When orthorhombic NiCo2Ru3WTi (#24) is calculated with MACE-MPA-0 (machine-learned potential), the atomic volume is 13.1 Å3/atom.
When La3Ag2NiGa2Sn (Cm) is calculated with MACE-MPA-0 (machine-learned potential), the atomic volume is 23.5 Å3/atom.
We ran SevenNet-0 (machine-learned potential) on orthorhombic VZr2N3 (#71) (-0.5% strain applied along the [100] axis) and found that its atomic volume is 11.2 Å3/atom.
We ran MACE-MPA-0 (machine-learned potential) on tetragonal Sn2La4O (#139) and found that its atomic volume is 29.7 Å3/atom.
When monoclinic germanium(II) sulfide (#11) is calculated with rev-vdW-DF2, the atomic volume is 20.6 Å3/atom. When GeS (Pnma) is measured, the volume is 20.48 Å³/atom (diffraction).
When monoclinic Zn6Pd2Pt (#12) is calculated with MACE-MPA-0 (machine-learned potential), the atomic volume is 14.5 Å3/atom.
When tetragonal Nb6Ti (#139) is calculated with SevenNet-l3i5 (machine-learned potential), the atomic volume is 18.0 Å3/atom.
When trigonal Mo3S2Te4 (#156) (3 GPa) is calculated with vdW-DF-cx, the atomic volume is 22.0 Å3/atom.
When monoclinic In3GaP3As (#6) is calculated with PET-OMat-S (machine-learned potential), the atomic volume is 25.8 Å3/atom.
When cubic Mo3Ta (#225) is calculated with SCAN, the atomic volume is 15.9 Å3/atom.
When cubic GaBa3O (#221) is calculated with MACE-MPA-0 (machine-learned potential), the atomic volume is 32.7 Å3/atom.
When CuAuInAlTe4 (I-4) (-0.8% biaxial strain in the (110) plane) is calculated with optPBE-vdW, the atomic volume is 31.2 Å3/atom.
We ran r2SCAN meta-GGA on rhombohedral ZnNiY2O6 (#148) and found that its atomic volume is 10.7 Å3/atom.
We ran SevenNet-l3i5 (machine-learned potential) on tetragonal In2Cu2NiAuTa2 (#115) (remark: doubtful: it relaxed to a cell whose proportions differ from the given one's by over 8%) and found that its atomic volume is 16.0 Å3/atom.
We ran GGA-PBEsol on monoclinic V2WTaC4 (#12) and found that its atomic volume is 9.7 Å3/atom.
When UGeS (P4/nmm) is calculated with r2SCAN meta-GGA (remark: doubtful), the atomic volume is 21.2 Å3/atom. In experiments on UGeS (P4/nmm), the volume is 20.11 Å³/atom (diffraction).